First-principles data

Task: estimate the HSE03 result for a Bi3InTe4(100) slab (I4/mmm) (9.6 Å slab).
Answer: electronic density of states near the Fermi level (within about 0.2 eV) 0.411 states/eV per atom

Q: What does r2SCAN give for a chlorine dopant on a selenium site (next to 1 Sn and 2 W) in a sheet of SnW2S4Se2 (16.7% Cl-doped) (remark: doubtful)?
A: The E_vac − E_F is 5.0 eV.

Task: estimate the HISS result for a SnCs2BrI3(100) slab (Immm) (8.6 Å slab).
Answer: ionisation energy 5.1 eV

Task: estimate the GAM result for the (001) surface of BeTlBr3 (C2/m) (16.3 Å film).
Answer: CBM depth below vacuum 2.8 eV

Task: estimate the PET-OMAD-S (machine-learned potential) result for a cadmium dopant on a silver site (site 1 of 2) in SnAg3 (I4/mmm) (1-in-24 replacement).
Answer: substitution energy E_sub 0.1 eV

Q: What does LDA give for Zn4SSePoTe (I-4)?
A: The directionally averaged hole effective mass (harmonic mean) is 0.141 mₑ and the alloy formation enthalpy from the I-42m parent compounds Zn4SSeTe2 and Zn4SSePo2 is 1.414 meV per atom.

As measured, CuY2Ge6 (Amm2) has a = 4.107, b = 3.995, c = 20.937 Å (polycrystal, powder X-ray diffraction, on the paper's own axes).
Task: estimate the PBEsol result for CuY2Ge6 (Amm2).
Answer: cell parameter a 4.043 angstrom, lattice parameter b 3.984 angstrom, c 21.17 angstrom, density 6.595 g cm⁻³, mean nearest-neighbour distance 2.538 angstrom and shortest nearest-neighbor distance 2.302 angstrom

Task: estimate the PBEsol result for a neutral Rh vacancy (11-fold site) in Mg5Rh4Ga2 (P-1) (33-atom cell, from the pure elements).
Answer: ΔE_f 1.8 eV

Q: What does PBEsol give for a platinum dopant on an iridium site (site 1 of 3) in Ir4MgSr2Sb3 (C222) (1-in-12 replacement)?
A: The electronic density of states near the Fermi level (within about 0.4 eV) is 0.543 states/eV per atom.

Q: What does PET-OMAD-S (machine-learned potential) give for Pt2AsN3 (P21)?
A: The bulk modulus B is 145 GPa.

Q: What does r2SCAN give for a lead dopant on an aluminum site in elpasolite-type AlNaRb2F6 (1-in-4 replacement)?
A: The cell parameter a is 8.469 angstrom, the mean distance between the dopant and its 6 nearest neighbours is 2.184 angstrom and the relative variation of the volume per atom is 7.824 %.

Task: estimate the HSE03 result for Ni4Zr3Si4 (Immm).
Answer: electronic density of states near the Fermi level (within about 0.4 eV) 0.298 states/eV per atom

Task: estimate the LDA result for Sr6N2BiSb (Fm-3m).
Answer: elastic Debye temperature θ_D 311.2 K

Task: estimate the r2SCAN+D3(BJ) result for a sheet of InGeTe3 (R-3) (2 layers).
Answer: CBM depth below vacuum 4.4 eV

Task: estimate the HSE06 result for S substituting for O in MgLa2YO (P4/mmm) (1 in 6).
Answer: substitution energy E_sub 2.0 eV

Q: What does r2SCAN give for a Ti3CN2(100) slab (P4/nmm) (7.5 Å slab)?
A: The mean nearest-neighbour distance is 2.033 angstrom, the separation of the film's two opposite outermost atomic planes is 6.127 angstrom and the shortest nearest-neighbor distance is 1.976 angstrom.

Task: estimate the HSE06 result for a GaNb2N(10-10) slab (P63/mmc) (10.8 Å slab).
Answer: computed bandgap 0.0 eV

Task: estimate the PBEsol result for an arsenic dopant on a tungsten site in 2H-WTe2 (1-in-8 replacement) (remark: doubtful).
Answer: total spin moment per cell 0.197 μB and max. atomic spin moment m_s 0.074 μB

Q: What does r2SCAN+rVV10 give for Al4Ag (I4/mmm) (remark: doubtful)?
A: The electronic density of states near the Fermi level (within about 0.4 eV) is 0.319 states/eV per atom.

Task: estimate the v2-sregTM result for an In3Pt2Ca3(10-10) slab (P-62m) (12.7 Å slab).
Answer: computed bandgap 0.0 eV

Task: estimate the r2SCAN result for PdGe3P2 (P1).
Answer: electronic density of states near the Fermi level (within about 0.4 eV) 0.141 states/eV per atom

Task: estimate the PBEsol result for an In2CaSr2As4(010) slab (C2/m) (8.5 Å slab).
Answer: CBM depth below vacuum 3.6 eV

Task: estimate the r2SCAN result for Zn2Ge2SbP3 (C2).
Answer: density 4.671 g cm⁻³, mean nearest-neighbour distance 2.381 angstrom, cell parameter a 12.36 angstrom, lattice parameter b 5.598 angstrom, c 5.634 angstrom and interaxial angle β in the conventional cell 116.5 degrees

Q: What does BEEF-vdW give for Ag2CuPd6V3 (Cmmm)?
A: The electronic density of states near the Fermi level (within about 0.4 eV) is 0.934 states/eV per atom and the alloy formation enthalpy from the P4/mmm parent compounds VPd2Ag and VPd2Cu is 10.55 meV per atom.

Task: estimate the PBEsol result for a gold dopant on a copper site (3-fold site) in Cu4Ba3Sb4 (P-1) (1-in-12 replacement).
Answer: electronic density of states near the Fermi level (within about 0.4 eV) 0.276 states/eV per atom

Q: What does r2SCAN give for Bi2InAlSc8N4 (Imm2)?
A: The density is 5.889 g cm⁻³, the mean nearest-neighbour distance is 2.450 angstrom, the cell parameter a is 3.321 angstrom, the lattice parameter b is 28.84 angstrom, the c is 5.744 angstrom and the mean In–neighbor distance (12 nearest neighbors) is 3.203 angstrom.

Task: estimate the TASK result for an orthorhombic SnZnN2(010) slab (Pna21) (10.1 Å slab).
Answer: CBM depth below vacuum 4.3 eV

Task: estimate the PBEsol result for a titanium dopant on an yttrium site in MoY6O12 (R-3) (1-in-12 replacement) (remark: doubtful: differences from other cells or methods may come from unequal k-meshes, smearings or other settings).
Answer: max. atomic spin moment m_s 0.323 μB

Q: What does r2SCAN give for Mg4Pt2PdAg (R-3m)?
A: The electronic density of states near the Fermi level (within about 0.2 eV) is 0.313 states/eV per atom.

Q: What does LDA give for the neutral boron self-interstitial in Ga3BP4 (Amm2) (32-atom cell, μ_i = μ_i(pure element)) (remark: doubtful: it includes the strain energy of another functional's geometry)?
A: The ΔE_f is 1.4 eV.

Q: What does vdW-DF-cx give for Ta substituting for Ca in CaCuO2 (P4/mmm) (1 in 8)?
A: The electronic density of states near the Fermi level (within about 0.4 eV) is 0.197 states/eV per atom.

Q: What does EAM (force field) give for a Ni2PdCo3(101) slab (P4/mmm) (7.3 Å slab)?
A: The surface energy is 2.0 J m⁻².